Calculated properties

[DFT-PBE] InAu₂Sr (Cmcm): atomic volume = 25 A^3/atom
[DFT-r2SCAN] TaMgLi₃O₅ (P1̄): atomic volume = 9 A^3/atom
[DFT-r2SCAN] CdPbF₄ (P4/mmm): net magnetization = 0.0 μ_B/atom
[r²SCAN+U] FeMnF₆ (P4̄2₁m): atomic volume = 13 A^3/atom
[DFT-r2SCAN] HfSiO4 (I41/amd): mass per unit volume = 6.97 g/cm3, formation energy with respect to competing phases = -41 meV/atom [observed: density = 6.95 g/cm³ (zircon type (hafnon), synthetic)]
[DFT-r2SCAN] GaYSi (I4̄m2): mass per unit volume = 5.26 g/cm3, cohesive energy = 4.60 eV atom⁻¹, density of states at the Fermi energy = 0.15 per eV per atom
[DFT-r2SCAN] Os₂UP₂ (I4/mmm): E_f = -0.7 eV atom⁻¹
[r²SCAN+U] Fe₄Li₂O₇ (P2₁): maximum magnetic moment on an individual atom = 3.72 μ_B, min(E_non-FM) − EFM = -287.6 meV per magnetic atom
[r²SCAN+rVV10] MgCs₃Br₅ (I4/mcm): mass per unit volume = 3.94 g/cm3, formation energy with respect to competing phases = 14 meV/atom, cohesive energy = 3.25 eV atom⁻¹
[DFT-r2SCAN] Ru₂CaGeSi (P4/nmm): calculated Eg = 0.0 eV
[DFT-r2SCAN] Au₂Pd₅La (P4/mmm): center of gravity of the occupied Au d-projected DOS = -3.82 eV
[r²SCAN+U] MoNiLi₂O₄ (P2/c): net magnetization = 0.0 μ_B/atom
[DFT-PBEsol] SnIn₂Tm (P4/mmm): Hubbard-I promotion energy of an f electron into empty conduction states = 5.4 eV
[DFT-HSE06] orthorhombic SnSe (Pnma): calculated direct band gap = 1.52 eV [observed: smallest direct gap = 1.06 eV (orthorhombic layered, single crystal, 300 K, spectroscopic ellipsometry)]
[DFT-r2SCAN] Fe₃CuNa₂O₈ (P1): maximum magnetic moment on an individual atom = 3.86 μ_B, saturation magnetic polarisation Js = 0.00 T
[DFT-r2SCAN] LiBH₄ (Cc): E_f = -0.4 eV atom⁻¹ [observed: LiBH4 (Pnma): formation enthalpy = -190.8 kJ/mol (298 K)]